| Formula | Space group | Case | observed | Functional | Remark | Result |
|---|---|---|---|---|---|---|
| InNbO4 | P2/c | Cd substituting for Nb, 1 in 4 | - | r2SCAN+rVV10 | - | computed widest gap near the Fermi level 2.816 eV; computed gap between filled and empty levels 0.238 eV |
| Mg₂Cd₃S₂Se₃ | Cm | - | - | r2SCAN | - | lattice constant a 21.88 Å; lattice constant b 4.205 Å; lattice constant c 5.930 Å |
| lithium rubidium molybdate | Cc | Cd_Li, site fraction 1/4 | - | WC | doubtful: it includes the strain energy of another functional's geometry | substitution energy 4.11 eV |
| Ag₅SnSe₆ | C2/m | - | - | r2SCAN | - | formation energy -0.18 eV/atom |
| Rb₂CaZn₂Se₄ | C2/m | (010) facet, 6.2 Å thick layer | - | r2SCAN+rVV10 | - | ionization energy 3.58 eV |
| UIrSi₃ | I4mm | - | saturation moment per atom 0.132 μB (single crystal, in a saturating field, along c, 2 K, magnetisation) | MS0 | - | net magnetic moment 0.49 μB/atom |
| Ca4CuNi3Si8 | C2/m | - | - | HSE06 | - | density of states within about 0.4 eV of the Fermi level 0.238 states/eV per atom; energy of mixing from CaNiSi2 and CaCuSi2 in the P63/mmc structure -6.569 meV/atom |
| Rh8Sn | I4/mmm | (001) surface, 5.8 Å film | - | r2SCAN | doubtful | density of states within about 0.2 eV of the Fermi level 1.698 states/eV per atom |